First-principles data

CeSi5 [Immm] by PBEsol -> phonon-limited TCR at 300 K 0.39 % per K
Pb2MgTeO6 [R3] by r2SCAN, static, by perturbation theory -> powder-averaged static SHG coefficient 1.53 pm/V, max. static d_eff (all polarizations parallel) 2.29 pm/V
LaPtGa3 [I4mm] by r2SCAN -> theoretical VBM–CBM gap 0.00 eV
PtZnGe [P4_2/mmc] by r2SCAN -> ρ 10.67 g/cm³, cohesive energy 4.09 eV per atom, total DOS at the Fermi energy 0.404 per eV per atom
BaSn2Te2S [Imm2], start: r²SCAN by GW (G₀W₀@r2SCAN) -> theoretical VBM–CBM gap 0.84 eV
CaMgPd5 [I-4m2] by r2SCAN -> net magnetic moment μ 0.00 μ_B/atom
ferroelectric LiTaO3 [R3c] by r2SCAN+rVV10 -> V/N 10.4 Å^3/atom; vs experiment: volume = 10.56 Å³/atom (diffraction)
ScPdP [F-43m] by r2SCAN+rVV10 -> static dielectric constant 17.6
Hf2InC MAX phase by r2SCAN -> net magnetic moment μ 0.00 μ_B/atom
Ga2ICl7 [C2] by rev-vdW-DF2 -> net magnetic moment μ 0.00 μ_B/atom
LiMnS2 [P2_1/c] by r2SCAN -> V/N 16.2 Å^3/atom
CaMoN2 [P6_3/mmc] by r2SCAN -> high-frequency relative permittivity 13.11, min ω_opt(Γ) 118 cm⁻¹, highest zone-centre vibrational frequency including the LO shift 776 cm⁻¹